Formula  Symmetry  System  Method  Remark  Calculated band gap [eV]  lab value
rhombohedral GeSc2SeTe3  R3m  -  HSE06 hybrid DFT  doubtful  0.24  -
monoclinic ZrKSbO5  C2/c  cell parameters taken from KZrPO5  DD-RSH-CAM  -  5.59  -
scheelite VScO4  -  (001) in-plane biaxial strain of -0.75%  HSE06 hybrid DFT  -  4.14  unstrained VScO4 (I41/amd): optical gap = 3.49 eV (77 K, lowest band of the luminescence excitation spectrum)
orthorhombic Cu2SiS3  Cmc2_1  (010) in-plane biaxial strain of +0.75%  HSE06 hybrid DFT  -  2.38  unstrained Cu2SiS3 (phase not stated): band gap = 2.56 eV
triclinic YLaO4  P1  (010) in-plane biaxial strain of +3%  DFT-LDA  -  2.22  -
VSe  P63/mmc  +2% uniaxial strain along [0001]  MN12-SX  not the ground state  2.45  -
BaAlNiGe2  F222  -  HSE06 hybrid DFT  -  0.00  -
Cr3Si  Pm-3n  -3% biaxial strain in the (111) plane  HSE06 hybrid DFT  -  0.00  unstrained Cr3Si (A15, Pm-3n): band gap = 0 eV (metallic, no gap)
monoclinic Zn4Hg2TeSSe4  C2  -  DD-r²SCANH  -  1.44  -
Ga4PAsSb2  Pmm2  +1.5% uniaxial strain along [010], other dimensions held  DFT (PBEsol)  -  0.00  -
In3Ga2P4Sb  Cm  +2.25% shear strain between [100] and [010]  r²SCANh  -  1.33  -
trigonal Al9PtMoW  P312  -  MS0  -  0.00  -
orthorhombic IrAgNiCo  Pmm2  -  HSE06 hybrid DFT  -  0.00  -
rhombohedral YLi2RbCl6  R-3  under +5.4% shear between [0001] and [1-100]  TPSSh  -  6.35  -
orthorhombic TaZrAg  Cmme  -  DFT (PBEsol)  -  0.00  -
cubic HfBa6O8  Fm-3m  4 GPa  HSEsol  -  3.83  -
hexagonal AcNaSbH  P-6m2  -  HSE06 hybrid DFT  -  1.22  -
GeSi3  R3m  -  r2SCAN meta-GGA  -  0.72  -
monoclinic BiSb3S4Te2  Cm  -1% strain applied along the [010] axis  HISS  -  1.06  -
orthorhombic MnTiBaP2O  Pmmm  cell parameters taken from BaTiMnAs2O  HSE06 hybrid DFT  -  0.00  -
hexagonal NaGeP  P6_3mc  -  WC  -  0.54  -
ScRhPtAu  Pmmm  -  HISS  -  0.00  -
HgPb3S2Se2  Pmm2  -  BEEF-vdW  -  0.00  -
rhombohedral Mg4N2BrI  R-3m  -  r²SCAN+SOC  -  0.70  -